At the GGA-PBEsol level, TiO2-II in Pbcn shows a modulus of rigidity (Hill average) of 88.05 GPa, an E_Hill of 233.4 GPa, a Voigt-Reuss-Hill Poisson ratio ν_VRH of 0.326, a polycrystalline longitudinal elastic wave velocity v_l of 8.839 km s⁻¹ and a transverse elastic wave velocity in the polycrystal of 4.494 km s⁻¹. As measured, TiO2 (P42/mnm) has a longitudinal speed of sound of 9.26 km/s (Voigt-Reuss-Hill average of measured elastic constants). As measured, TiO2 (rutile, P42/mnm) has a shear modulus of 112.04 GPa (single crystal, 298 K, Hill average from single-crystal constants, ultrasonic pulse), a Young's modulus of 277 GPa, a Poisson's ratio of 0.28 and a transverse speed of sound of 5400 m/s (average value).
According to SevenNet-l3i5 (machine-learned potential), MnFePtNi in Pmmm has a modulus of rigidity (Hill average) of 55.11 GPa and an E_Hill of 148.0 GPa.
According to MACE-MPA-0 (machine-learned potential), NiFe₅Pt₂ in Cmmm has a modulus of rigidity (Hill average) of 64.95 GPa, an E_Hill of 173.8 GPa, a Voigt-Reuss-Hill Poisson ratio ν_VRH of 0.338, a polycrystalline longitudinal elastic wave velocity v_l of 4.771 km s⁻¹, a transverse elastic wave velocity in the polycrystal of 2.361 km s⁻¹ and a Debye temperature Θ_D from the average sound velocity of 335.8 K.
According to PET-OMat-S (machine-learned potential), InGa3P4 in P3m1 has a modulus of rigidity (Hill average) of 41.53 GPa, an E_Hill of 103.8 GPa, an elastic stiffness constant C11 of 125.7 GPa, an elastic stiffness constant C12 of 44.98 GPa, an elastic stiffness constant C13 of 31.22 GPa and an elastic stiffness constant C33 of 157.1 GPa.
According to CHGNet 0.3.0 (machine-learned potential), δ-TiN has a modulus of rigidity (Hill average) of 73.70 GPa, an E_Hill of 201.4 GPa, an elastic stiffness constant C11 of 390.0 GPa, an elastic stiffness constant C12 of 182.8 GPa, an elastic stiffness constant C44 of 58.51 GPa and a Voigt-Reuss-Hill Poisson ratio ν_VRH of 0.367. As measured, it has a shear modulus of 210 GPa (polycrystal, 298 K), a Young's modulus of 440 GPa, a C11 of 625 GPa (cubic), a C12 of 165 GPa (cubic), a C44 of 163 GPa (cubic) and a Poisson's ratio of 0.222 (ceramic, hot isostatically pressed at 180 MPa, about 99.3% dense, vibrating discs).
At the MACE-MPA-0 (machine-learned potential) level, V₄NbN₅ in R3̄m shows a modulus of rigidity (Hill average) of 98.47 GPa, an E_Hill of 263.7 GPa, an elastic stiffness constant C11 of 395.1 GPa, an elastic stiffness constant C12 of 205.6 GPa, an elastic stiffness constant C13 of 219.0 GPa and an elastic stiffness constant C33 of 381.0 GPa.
At the MACE-MPA-0 (machine-learned potential) level, Fe₂PtCo in Pmmm shows a modulus of rigidity (Hill average) of 69.36 GPa, an E_Hill of 185.6 GPa, a Voigt-Reuss-Hill Poisson ratio ν_VRH of 0.338, a polycrystalline longitudinal elastic wave velocity v_l of 4.915 km s⁻¹, a transverse elastic wave velocity in the polycrystal of 2.431 km s⁻¹ and a Debye temperature Θ_D from the average sound velocity of 346.1 K.
At the MACE-MPA-0 (machine-learned potential) level, MgZnPt6O8 in Pm-3 shows a modulus of rigidity (Hill average) of 42.68 GPa, an E_Hill of 119.3 GPa, an elastic stiffness constant C11 of 262.5 GPa, an elastic stiffness constant C12 of 159.6 GPa and an elastic stiffness constant C44 of 37.67 GPa.
At the GGA-PBEsol level, CaCd₂As₂ in P3̄m1 shows a modulus of rigidity (Hill average) of 31.77 GPa, an E_Hill of 80.30 GPa, an elastic stiffness constant C11 of 110.8 GPa, an elastic stiffness constant C12 of 39.95 GPa and an elastic stiffness constant C13 of 31.25 GPa.
At the GGA-PBEsol level, Ba₂SnPbO₆ in P4/mmm shows a modulus of rigidity (Hill average) of 79.75 GPa, an E_Hill of 198.2 GPa, an elastic stiffness constant C11 of 253.2 GPa, an elastic stiffness constant C12 of 67.51 GPa, an elastic stiffness constant C13 of 65.68 GPa and an elastic stiffness constant C33 of 249.0 GPa.
At the PET-OMat-S (machine-learned potential) level, stishovite (SiO2) in P42/mnm shows a modulus of rigidity (Hill average) of 198.1 GPa, an E_Hill of 476.0 GPa, an elastic stiffness constant C11 of 377.1 GPa, an elastic stiffness constant C12 of 161.5 GPa, an elastic stiffness constant C13 of 178.7 GPa and an elastic stiffness constant C33 of 687.7 GPa. As measured, SiO2 (P42/mnm) has a shear modulus of 220 GPa (stishovite (rutile structure), 298 K, isotropic average), a Young's modulus of 536.16 GPa (stishovite, 298 K, isotropic aggregate average from single-crystal elastic constants), a C11 of 453 GPa (stishovite (rutile structure), 298 K), a C12 of 211 GPa (stishovite (rutile structure), 298 K), a C13 of 203 GPa (stishovite (rutile structure), 298 K) and a C33 of 776 GPa (stishovite (rutile structure), 298 K).
At the PET-MAD-S 1.6 (machine-learned potential) level, W₃Mo₂Si₁₀ in Fmmm shows a modulus of rigidity (Hill average) of 176.6 GPa, an E_Hill of 408.3 GPa, a Voigt-Reuss-Hill Poisson ratio ν_VRH of 0.156, a polycrystalline longitudinal elastic wave velocity v_l of 7.131 km s⁻¹, a transverse elastic wave velocity in the polycrystal of 4.553 km s⁻¹ and a Debye temperature Θ_D from the average sound velocity of 628.6 K.
At the PET-OMat-S (machine-learned potential) level, Al₄NP₂As in R3m shows a modulus of rigidity (Hill average) of 38.82 GPa, an E_Hill of 101.2 GPa, an elastic stiffness constant C11 of 130.3 GPa, an elastic stiffness constant C12 of 66.22 GPa, an elastic stiffness constant C13 of 47.87 GPa and an elastic stiffness constant C33 of 194.0 GPa.
According to MACE-MPA-0 (machine-learned potential), CoNi₂B₃ in Cmcm has a modulus of rigidity (Hill average) of 109.8 GPa, an E_Hill of 288.0 GPa and a relative energy E_rel (reference: Amm2 ordering) of 3.991 meV per atom.
At the GGA-PBEsol level, B20 CoGe in P213 shows a modulus of rigidity (Hill average) of 88.28 GPa, an E_Hill of 228.5 GPa, an elastic stiffness constant C11 of 287.9 GPa, an elastic stiffness constant C12 of 133.7 GPa and an elastic stiffness constant C44 of 96.65 GPa.
At the MACE-MPA-0 (machine-learned potential) level, CuFe in R-3m shows a modulus of rigidity (Hill average) of 49.37 GPa, an E_Hill of 132.4 GPa, an elastic stiffness constant C11 of 237.0 GPa, an elastic stiffness constant C12 of 109.7 GPa, an elastic stiffness constant C13 of 71.91 GPa and an elastic stiffness constant C33 of 267.3 GPa.